{"compound": "SnSSe", "space_group": "C2", "system": "I212121 ordering", "method": "HSE06", "computed band gap [eV]": 2.58, "measured": "SnSSe (alloy, P-3m1): band gap 1.59 eV (nanostructure, diffuse reflectance)"}
{"compound": "BiSb5Te6", "space_group": "P3m1", "system": "[11-20] axis strained uniaxially by +1%", "method": "r2SCAN+rVV10", "computed band gap [eV]": 0.00}